Simulation summary

Crystal; Space group; Case; Functional; Remark; Result; observed
Se; P3121; -; r2SCAN+D3(BJ); doubtful: it relaxed to a cell whose proportions differ from the given one's by over 8%; volume 27 Å3/atom; volume = 27.10 Å³/atom (diffraction)
MnFe2Pd4Co5; #25; -; SevenNet-l3i5 (machine-learned potential); without LO-TO splitting; ω_max(Γ) 298 cm^-1; -
InGaAlN3; #36; -; PBEsol; -; calculated lowest direct bandgap 1.388 eV; -
rorisite (CaFCl); -; -; SCAN; -; calculated lowest direct bandgap 6.302 eV; -
InLiO; #12; -; r2SCAN; -; heat of formation -1.2 eV per atom; -
VMoN2; #194; -; revPBE; -; calculated E_g 0.0 eV; -
Pt7PdGeSi7; #6; -0.75% uniaxial strain along [001]; PBEsol; -; volume 15 Å3/atom; -
Fe2Co3Pt; #65; -3% uniaxial strain along [001]; PBEsol; -; volume 12 Å3/atom; -
CoNiGe4; P4/nmm; -; r2SCAN; doubtful: it includes the strain energy of another functional's geometry; heat of formation -0.1 eV per atom; -
V2MnRu; #123; on the lattice of V2MnCo; r2SCAN; -; "mean density of states in a window of roughly ±0.2 eV centred on E_F 0.656 states/eV per atom; avg. Fermi velocity v_F 3.600 10⁵ m/s"; -
NaBiZr2O6; Fm-3m; -; AM05; -; heat of formation -2.5 eV per atom; -
BaTiO3; #38; +1.5% uniaxial strain along [010]; PBEsol; -; static dielectric constant ε_0 130; unstrained BaTiO3 (orthorhombic perovskite, Amm2): static permittivity = 800 (213 to 268 K, approximate, below 100 MHz)
ScCu2InO4; #10; +1% biaxial strain in the (001) plane; revPBE; doubtful; reciprocal of the direction-averaged inverse hole effective mass 4.325 m_e; -
CsRbO; #216; -; PBE; -; minimum optical phonon frequency ω_min at the Γ point (imaginary modes negative) 92.98 cm^-1; -
gray tin (Sn); -; +1.6% uniaxial strain along [001]; GFN1-xTB (tight binding); -; volume 35 Å3/atom; unstrained Sn (Fd-3m): volume = 34.19 Å³/atom (diffraction)
TiWO5; #25; -; PBEsol; -; "ρ 5.660 g/cm^3; ⟨d_NN⟩ 1.826 angstrom; lattice parameter along the a axis 3.817 angstrom; length of lattice vector b 12.65 angstrom; length of lattice vector c 3.788 angstrom; average distance from the Ti site to its 5 nearest neighbors 1.943 angstrom"; -
c-BAs; -; -; HSE06; -; calculated E_g 1.9 eV; band gap = 1.82 eV (zincblende)
GeBiSbTe4; -; sheet; HSE06; doubtful; electron affinity (EA) 4.3 eV; -
GaS; -; two-dimensional (2D) nanosheet, on the lattice of GaSe; PBEsol; -; minimum optical phonon frequency ω_min at the Γ point (imaginary modes negative) 67.03 cm^-1; -
RuPtNi2Al8; #5; -; PBEsol; -; mean density of states in a window of roughly ±0.4 eV centred on E_F 0.452 states/eV per atom; -
In3Ge2; #166; -; rev-vdW-DF2; doubtful: it includes the strain energy of another functional's geometry; heat of formation 0.1 eV per atom; -
LuScO2Br2; #99; -3.6% biaxial strain in the (001) plane; SevenNet-l3i5+D3(BJ) (machine-learned potential); without LO-TO splitting; ω_max(Γ) 606 cm^-1; -
Zr10Sn7; #162; -; PBEsol; -; volume 22 Å3/atom; -
ordered CdS0.5Se0.5; #156; +1% uniaxial strain along [0001]; r2SCAN+D4; -; calculated E_g 1.2 eV; -